First-principles data

Task: estimate the DFT-r2SCAN result for trigonal SnSeO [P3₁].
Answer: hole effective mass (harmonic mean over directions) 1.368 m0

Task: estimate the DFT-PBEsol result for trigonal ZnO [P3m1] (+3.6% (0001) biaxial strain, out-of-plane dimension fixed).
Answer: calculated bandgap energy 0.6 eV
Experiment gives unstrained ZnO (hexagonal) a band gap of 3.3 eV (298 K, direct, approximate).

Task: estimate the SevenNet-0 (machine-learned potential) result for PtAlNi [P3m1].
Answer: formation energy per atom -0.4 eV per atom

Q: What does SevenNet-0 (machine-learned potential) give for orthorhombic Cu₂AlBS₄ [Aem2]?
A: The shear modulus (VRH average) is 31.80 GPa, the VRH Young's modulus is 85.04 GPa, the highest Γ-point phonon frequency of the simulation cell is 658.6 cm-1, the total-energy difference E − E(ordered I-4) is 30.30 meV/atom, the Poisson's ratio (Voigt–Reuss–Hill average) is 0.337 and the polycrystalline longitudinal sound velocity is 5.920 km s⁻¹.

Q: What does DFT-r2SCAN give for rhombohedral BaSrTi₂O₆ [R3m] (remark: doubtful)?
A: The hole effective mass (harmonic mean over directions) is 1.200 m0.

Q: What does DFT-r2SCAN give for trigonal CdLaAu₂Zn₂ [P-3m1]?
A: The Debye temperature from elastic constants is 192.4 K.

Task: estimate the DFT-r2SCAN result for trigonal Sn₅SSe₅Te₄ [P3m1].
Answer: electronic density of states near the Fermi level (within about 0.4 eV) 0.235 states/eV per atom

Task: estimate the optB88-vdW result for trigonal RbGaBiH [P3m1].
Answer: V/N 28 Å³ per atom

Task: estimate the DFT-PBEsol result for Cd4S2SeTe [R3m].
Answer: V/N 22 Å³ per atom

Task: estimate the TM result for trigonal In₄NPBi₂ [P3m1] (at 8 GPa).
Answer: calculated bandgap energy 0.0 eV

Q: What does rMS-RPBEl give for tetragonal Fe₆GaIn [P4/mmm]?
A: The V/N is 13 Å³ per atom.

Q: What does vdW-DF-C09 give for monoclinic Bi₃SbV₄O₁₆ [P2] (under biaxial strain of +1.6% in the (100) plane) (remark: doubtful)?
A: The hole effective mass (harmonic mean over directions) is 1.386 m0.

Task: estimate the DFT-HSE06 result for cubic TaNbWMo [P-43m] (remark: doubtful: it includes the strain energy of another functional's geometry).
Answer: formation energy per atom -0.1 eV per atom

Q: What does SOGGA give for monoclinic K₄InBrCl₄ [Cm]?
A: The hole effective mass (harmonic mean over directions) is 0.924 m0.

Task: estimate the DFT (LDA) result for CsAg2TlSe2 [P-3m1].
Answer: formation energy per atom -0.4 eV per atom

Q: What does DFT-r2SCAN give for orthorhombic BaAgGa₂ [Cmcm]?
A: The bulk elastic modulus is 45 GPa.

Q: What does OFR2 give for hexagonal NbS₂ [P6₃/mmc] ([11-20] axis strained uniaxially by -1%)?
A: The electronic density of states near the Fermi level (within about 0.4 eV) is 0.588 states/eV per atom.

Task: estimate the vdW-DF-cx result for tetragonal MnPt₉Au₂ [P4/mmm].
Answer: calculated bandgap energy 0.0 eV

Task: estimate the DFT-r2SCAN result for tetragonal Sr₂NiTeO₆ [I4/m] (remark: not the ground state).
Answer: net magnetic moment μ 0.2 μB/atom

Task: estimate the DFT (LDA) result for monoclinic MgPb₃S₄ [C2/m].
Answer: effective mass of electrons 0.25 m0

Q: What does PET-OMat-S (machine-learned potential) give for orthorhombic Fe₇Pt [Cmmm] (under biaxial strain of -2% in the (010) plane)?
A: The V/N is 12 Å³ per atom.

Task: estimate the DFT (LDA) result for orthorhombic TaNiGa [Cmcm] (remark: doubtful: it includes the strain energy of another functional's geometry).
Answer: formation energy per atom -0.3 eV per atom

Task: estimate the DFT-r2SCAN result for trigonal InBiSSe₂ [P3m1].
Answer: hole effective mass (harmonic mean over directions) 0.546 m0

Task: estimate the WC result for C40 TiSi₂ [P6₂22] (at 1.5 GPa).
Answer: V/N 14 Å³ per atom
Experimentally, TiSi2 (Fddd) at ambient pressure has a volume of 14.14 Å³/atom (diffraction).

Q: What does PET-OMat-S (machine-learned potential) give for cubic Cs₂RbCoO₆ [Fm-3m]?
A: The wavenumber of the lowest-lying optical phonon at the Brillouin zone centre (negative if imaginary) is -191.6 cm-1.

Q: What does DFT-PBEsol give for monoclinic Ti₂V₂C₃ [C2/m]?
A: The electronic density of states near the Fermi level (within about 0.2 eV) is 0.404 states/eV per atom.

Q: What does PET-OMat-S (machine-learned potential) give for tetragonal Hf₂Ir₂Co₂InGa [P-4m2]?
A: The V/N is 16 Å³ per atom.

Task: estimate the rev-vdW-DF2 result for LiBiO2 [P21/m].
Answer: V/N 15 Å³ per atom
In experiments on LiBiO2 (Ibam), the volume is 14.51 Å³/atom (diffraction).

Task: estimate the DFT-r2SCAN result for orthorhombic BeCu₂PbSe₄ [Ama2] (applied [010]–[001] shear of +1.5%).
Answer: average nearest-neighbour interatomic distance 2.362 Å, shortest Se nearest-neighbour distance 2.263 Å and maximum distance from Se to its first-shell neighbors 2.461 Å

Q: What does DFT-r2SCAN give for tetragonal Hf₃VFe₄ [P4/mmm] (remark: doubtful)?
A: The net magnetic moment μ is 0.3 μB/atom.

Task: estimate the HSE06+BSE result for tetragonal GeCl₄ [I-42m] (at 6 GPa).
Answer: electron–hole binding energy of the lowest direct excitonic state 1.394 eV, lowest bright exciton energy 4.417 eV and 589 nm refractive index with excitonic contributions included 1.937

Q: What does SOGGA11 give for MgLa2CoO6 [R-3] (+0.8% uniaxial strain along [0001])?
A: The V/N is 11 Å³ per atom.